r²SCAN+rVV10 predicts that ScAlCO in R-3m has a volume per atom of 11.6 Å³ per atom. Experiment gives it a volume of 11.55 Å³/atom (293 K, diffraction).
r²SCAN+rVV10 predicts that AgScP2S6 in P-31c has a formation energy from the elements of -0.79 eV per atom.
r²SCAN+U predicts that FeTi2SbO8 in C2/m has a volume per atom of 10.8 Å³ per atom.
r²SCAN+U+rVV10, without spin-orbit coupling, at 300 K predicts that NiO2 in Fd-3m has a conduction-band density of states effective mass of 2.99 m0 and a hole density-of-states effective mass of 34.83 m0.
DFT-r2SCAN predicts that AlNbO3 in P-6m2 has a fully quasi-harmonic mean linear thermal expansivity at T = 300 K computed with r2SCAN of 5.0 ppm/°C and a r2SCAN lattice thermal conductivity to linear CTE ratio κL/α at 300 K of 9.23 MW/m.
r²SCAN+rVV10 predicts that pyrite IrTe2 has a volume per atom of 22.6 Å³ per atom. Experimentally, IrTe2 (C2) has a volume of 23.77 Å³/atom (100 K, diffraction).
r²SCAN, Reuss's bound at 300 K gives Sm4MgGa6Al6 in Im-3m a r2SCAN-calculated K_Reuss at 300 K of 69.5 GPa.
r²SCAN+rVV10 predicts that a Pb3Bi2Te6(103) slab in Fddd has an ionization potential (IP) of 4.90 eV.
DFT-r2SCAN gives Ba7Bi8O24 in Pm-3m a ρ of 7.75 g/cm3, an energy above the lowest-energy combination of other phases of 11 meV per atom, an E_coh of 4.45 eV per atom and an electronic density of states at the Fermi level N(EF) of 0.12 per eV per atom.
DFT-r2SCAN gives Ca2IrO4 in P-62m a volume per atom of 12.0 Å³ per atom. Experiment gives it a volume of 11.70 Å³/atom (diffraction).
r²SCAN+U predicts that CaFe3Ti4O12 in Im-3 (remark: the magnetic order is undecided) has a total magnetic moment per atom of 0.60 Bohr magnetons per atom.
DFT-r2SCAN predicts that TiTa2W3Ru3Sn in P4/nmm has a ρ of 14.50 g/cm3, an energy above the lowest-energy combination of other phases of 4 meV per atom, an E_coh of 7.05 eV per atom and an electronic density of states at the Fermi level N(EF) of 0.35 per eV per atom.
DFT-r2SCAN gives SnMo2O8 in P2_13 a bulk modulus K of 89 GPa.
r²SCANh predicts that ScSbS3 in Pna2_1 has a volume per atom of 22.7 Å³ per atom.
DFT-r2SCAN predicts that CaY2S3 in C2/m has a total magnetic moment per atom of 0.00 Bohr magnetons per atom.
r²SCAN+rVV10 predicts that PN2H in P2_12_12_1 has a shear modulus μ of 63 GPa and a Young's modulus of 145 GPa.